Simulation summary

Formula & Symmetry & System & Method & Result & measured \\
\hline
CrV₂MoN₄ & No. 164 & P3̄m1 ordering, 9% unlike pairs & r2SCAN & density 7.220 g/cc; average distance from each atom to its closest neighbor 2.057 angstrom; cell length a 2.754 angstrom; c lattice constant 21.42 angstrom & - \\
AlB₂N₃ & No. 186 & - & r2SCAN & density 3.385 g/cc; average distance from each atom to its closest neighbor 1.598 angstrom; cell length a 2.749 angstrom; c lattice constant 13.59 angstrom; N-site bond distance averaged over the first neighbor shell 1.641 angstrom & - \\
Pt₇AuSn & No. 44 & - & PBEsol & density 19.80 g/cc; average distance from each atom to its closest neighbor 2.780 angstrom; cell length a 3.974 angstrom; unit-cell parameter b 8.434 angstrom; c lattice constant 8.415 angstrom; avg. NN distance at the Au site (12 neighbors) 2.819 angstrom & - \\
Cd₂SiGeO₆ & No. 148 & R3̄ ordering, 100% unlike pairs & HSE06 & density 6.437 g/cc; average distance from each atom to its closest neighbor 1.891 angstrom; cell length a 5.001 angstrom; c lattice constant 30.13 angstrom & - \\
BeHg3S4 & P-43m & -1.2% biaxial strain in the (001) plane & HSE06 & density 6.882 g/cc; average distance from each atom to its closest neighbor 2.293 angstrom; d_min(Hg–first shell) 2.548 angstrom; maximum first-shell Hg–neighbour separation r_max 2.556 angstrom; strain component in the direction normal to (001) 1.530 % & - \\
HfPd3Si4 & Pm & - & PBEsol & density 7.979 g/cc; average distance from each atom to its closest neighbor 2.454 angstrom; cell length a 5.361 angstrom; unit-cell parameter b 3.558 angstrom; c lattice constant 6.893 angstrom; angle between the a and c axes of the conventional cell 105.0 ° & - \\
Zn₄Sn₂SeTe₅ & No. 156 & - & PBEsol & density 6.901 g/cc; average distance from each atom to its closest neighbor 2.845 angstrom; cell length a 4.102 angstrom; c lattice constant 20.08 angstrom; avg. NN distance at the Zn site (6 neighbors) 2.836 angstrom & - \\
HfGeS4 & I41/a & - & r2SCAN & density 5.452 g/cc; average distance from each atom to its closest neighbor 2.309 angstrom; cell length a 5.920 angstrom; c lattice constant 13.19 angstrom; S-site bond distance averaged over the first neighbor shell 2.256 angstrom & - \\
SrNi₃O₄ & No. 65 & - & r2SCAN & density 5.245 g/cc; average distance from each atom to its closest neighbor 1.959 angstrom; cell length a 5.342 angstrom; unit-cell parameter b 10.74 angstrom; c lattice constant 3.615 angstrom; avg. NN distance at the Ni site (4 neighbors) 1.875 angstrom & - \\
Zn2SeS & Pmc21 & - & HSE06 & density 4.668 g/cc; average distance from each atom to its closest neighbor 2.380 angstrom; cell length a 3.928 angstrom; unit-cell parameter b 6.804 angstrom; c lattice constant 6.437 angstrom; avg. NN distance at the Zn site (4 neighbors) 2.409 angstrom & - \\
CSe₂ & No. 136 & p = 0.5 GPa, P41212 before relaxation & HSE06+D3 & density 2.995 g/cc; average distance from each atom to its closest neighbor 1.686 angstrom; smallest separation between any carbon atom and another atom 1.686 angstrom & - \\
wurtzite-derived BeSiN₂ & - & - & r2SCAN & density 3.236 g/cc; average distance from each atom to its closest neighbor 1.743 angstrom; cell length a 4.973 angstrom; unit-cell parameter b 5.746 angstrom; c lattice constant 4.676 angstrom; smallest separation between any beryllium atom and another atom 1.762 angstrom & density 3.24 g/cm³ (298 K, X-ray), a = 4.977, b = 5.747, c = 4.674 Å (diffraction, on the paper's own axes) \\
V₂Rh & No. 139 & - & r2SCAN & density 8.453 g/cc; average distance from each atom to its closest neighbor 2.560 angstrom; cell length a 2.976 angstrom; c lattice constant 9.082 angstrom; avg. NN distance at the V site (14 neighbors) 2.759 angstrom & - \\
Au2Ga & Fm-3m & - & r2SCAN & density 13.67 g/cc; average distance from each atom to its closest neighbor 2.635 angstrom; cell length a 6.085 angstrom; avg. NN distance at the Ga site (8 neighbors) 2.635 angstrom & - \\
Ge₂SnSeTe₂ & No. 71 & - & PBEsol & density 6.387 g/cc; average distance from each atom to its closest neighbor 2.898 angstrom; cell length a 4.185 angstrom; unit-cell parameter b 5.913 angstrom; c lattice constant 12.57 angstrom; avg. NN distance at the Ge site (6 neighbors) 2.922 angstrom & - \\
NiCl₃ & No. 148 & - & rev-vdW-DF2 & density 3.352 g/cc; average distance from each atom to its closest neighbor 2.285 angstrom; cell length a 5.842 angstrom; c lattice constant 16.60 angstrom; avg. NN distance at the Ni site (6 neighbors) 2.286 angstrom & - \\
Hf₃TaSe₇Te & No. 156 & - & rev-vdW-DF2 & density 7.841 g/cc; average distance from each atom to its closest neighbor 2.673 angstrom; cell length a 3.694 angstrom; c lattice constant 25.03 angstrom; avg. NN distance at the Ta site (6 neighbors) 2.726 angstrom & - \\
AgCN & No. 183 & - & HSE06+D3 & density 3.690 g/cc; average distance from each atom to its closest neighbor 1.441 angstrom; cell length a 3.659 angstrom; c lattice constant 5.197 angstrom; avg. NN distance at the Ag site (2 neighbors) 2.021 angstrom & AgCN (hexagonal): density 3.95 g/cm³ (293 K) \\
NaBa₂O₆At & No. 225 & -3.6% strain applied along the [001] axis & HSE06 & density 6.661 g/cc; average distance from each atom to its closest neighbor 2.178 angstrom; d_min(O–first shell) 1.938 angstrom; maximum first-shell O–neighbour separation r_max 1.967 angstrom; average Poisson strain 0.914 % & - \\
AgPAsN & No. 1 & - & r2SCAN & density 5.400 g/cc; average distance from each atom to its closest neighbor 2.003 angstrom; cell length a 6.565 angstrom; unit-cell parameter b 6.593 angstrom; c lattice constant 7.168 angstrom & - \\
LiPd₂Zn & No. 225 & - & r2SCAN & density 8.844 g/cc; average distance from each atom to its closest neighbor 2.591 angstrom; cell length a 5.983 angstrom; avg. NN distance at the Li site (8 neighbors) 2.591 angstrom & - \\
WZnO₂ & No. 166 & - & r2SCAN & density 9.743 g/cc; average distance from each atom to its closest neighbor 2.128 angstrom; cell length a 2.779 angstrom; c lattice constant 21.50 angstrom; avg. NN distance at the W site (6 neighbors) 2.090 angstrom & - \\
Be₃HgZn₃S₇ & No. 160 & - & HSE06 & density 4.230 g/cc; average distance from each atom to its closest neighbor 2.202 angstrom; cell length a 3.694 angstrom; c lattice constant 64.59 angstrom; avg. NN distance at the Be site (4 neighbors) 2.186 angstrom & - \\
Si₅Se₅S & No. 8 & - & PBEsol & density 4.362 g/cc; average distance from each atom to its closest neighbor 2.481 angstrom; cell length a 6.411 angstrom; unit-cell parameter b 11.02 angstrom; c lattice constant 6.493 angstrom; angle between the a and c axes of the conventional cell 109.7 ° & - \\